Task: estimate the EAM (force field) result for orthorhombic Co1 Fe1 Ni1 Pd1 (space group Pmmm) (-3% uniaxial strain along [100]).
Answer: strain energy per atom 2.294 meV atom⁻¹ and uniaxial stress (tension positive) -1.791 GPa

Task: estimate the PBE+D3(BJ) result for monoclinic Pd1 S2 Se4 Ta2 (space group C2/m) (+1% biaxial strain in the (010) plane).
Answer: lattice parameter a 12.18 Å, lattice parameter b 3.307 Å, c-axis length 10.50 Å, mass density 7.489 g/cm^3, avg. NN distance rNN 2.473 Å and distance from tantalum to the closest atom in its first coordination shell 2.478 Å

Q: What does DFT (PBEsol) give for orthorhombic As2 Ga3 Sb1 (space group F222) (Imm2 order)?
A: The total-energy difference E − E(ordered I-4m2) is -0.002 meV atom⁻¹.

Task: estimate the DFT (PBEsol) result for tetragonal VIr (+1.5% biaxial strain in the (001) plane).
Answer: N(E) within ~0.2 eV of EF 1.099 states/eV per atom, average Fermi velocity 4.230 10⁵ m/s and average in-plane stress (σxx + σyy)/2 (tensile > 0) 6.302 GPa

Task: estimate the DFT (PBEsol) result for hexagonal Lu1 Mg6 Sc1 (space group P-6m2).
Answer: atomic volume 23.1 Å³/atom

In the lab, SiO2 (α-quartz, P3121) shows a band gap of 8.9 eV.
Task: estimate the DFT (r2SCAN) result for cubic silica (space group Fd-3m).
Answer: computed band gap 6.04 eV

Task: estimate the MACE-MPA-0 (machine-learned potential) result for rhombohedral Co1 Ni4 Si10 (space group R-3m) (-2% uniaxial strain along [0001]).
Answer: strain energy per atom 3.296 meV atom⁻¹ and uniaxial stress (tension positive) -4.057 GPa

Q: What does PET-OMat-S (machine-learned potential) give for a sheet of Ga2SeTe2?
A: The lowest zone-centre optic mode frequency (negative when imaginary) is -90.99 cm-1.

Q: What does DFT (r2SCAN) give for trigonal In3 N4 Sc1 (space group P3m1) (remark: without LO-TO splitting)?
A: The highest optical phonon frequency at Γ is 626 cm-1.

Q: What does PW91 give for cubic Mg1 Ni1 O2 (space group Fd-3m)?
A: The net magnetic moment μ is 0.50 Bohr magnetons per atom.

Task: estimate the GFN1-xTB (tight binding) result for monoclinic Ge5 Si11 (space group Pm) (-0.5% biaxial strain in the (001) plane).
Answer: reciprocal of the direction-averaged inverse hole effective mass 0.248 m0, strain energy per atom 0.609 meV atom⁻¹ and average in-plane stress (σxx + σyy)/2 (tensile > 0) -0.865 GPa

Task: estimate the GW (G0W0@PBE) result for cubic antiperovskite lithium oxychloride.
Answer: computed direct gap Eg,dir 7.185 eV

Task: estimate the DFT (PBE) result for TaNbCo6 (space group P4/mmm) (+0.75% shear strain between [110] and [001]).
Answer: avg. NN distance rNN 2.560 Å, distance from cobalt to the closest atom in its first coordination shell 2.559 Å and distance from cobalt to the furthest atom in its first coordination sphere 2.576 Å

Q: What does DFT (PBE) give for orthorhombic Li1 O6 Rb1 Ta2 (space group Pmm2) (remark: doubtful)?
A: The reciprocal of the direction-averaged inverse hole effective mass is 1.812 m0.

Q: What does r²SCAN+rVV10 give for monoclinic Ga6 S1 Se3 Te2 (space group Cm)?
A: The reciprocal of the direction-averaged inverse hole effective mass is 0.339 m0.

Task: estimate the SevenNet-l3i5+D3(BJ) (machine-learned potential) result for rhombohedral Al1 Fe2 Mn1 (space group R-3m) (-2% biaxial strain in the (11-20) plane).
Answer: atomic volume 10.8 Å³/atom

Q: What does DFT (PBEsol) give for rhombohedral Cd1 Hg1 S2 (space group R3m)?
A: The mass density is 6.227 g/cm^3, the avg. NN distance rNN is 2.535 Å, the lattice parameter a is 4.146 Å, the c-axis length is 40.54 Å and the mean bond length between the S site and its 4 nearest neighbours is 2.537 Å.

Q: What does DFT (LDA) give for trigonal zinc silicon nitride (space group P3m1) (+0.5% uniaxial strain along [0001])?
A: The computed direct gap Eg,dir is 0.830 eV.

Task: estimate the DFT (PBEsol) result for tetragonal Al1 In1 N2 (space group P4/mmm).
Answer: atomic volume 10.7 Å³/atom

As measured, SrRuO3 (Pnma) has a volume of 12.08 Å³/atom (diffraction).
Q: What does DFT (PBE) give for cubic SrRuO3 (space group Pm-3m) (remark: not the ground state)?
A: The atomic volume is 12.6 Å³/atom.

Q: What does DFT (PBEsol) give for WTeO6 (space group R-3)?
A: The atomic volume is 12.2 Å³/atom.

Task: estimate the PBEsol0 result for monoclinic Nb1 O5 Ta1 (space group Cm).
Answer: computed direct gap Eg,dir 5.099 eV

Task: estimate the DFT (r2SCAN) result for monoclinic Cd2 Mg2 Se1 Te3 (space group Cm).
Answer: distance from selenium to the closest atom in its first coordination shell 2.637 Å and distance from selenium to the furthest atom in its first coordination sphere 2.702 Å

Task: estimate the DFT (PBE) result for HfSi5C6 (space group P3m1).
Answer: reciprocal of the direction-averaged inverse hole effective mass 0.766 m0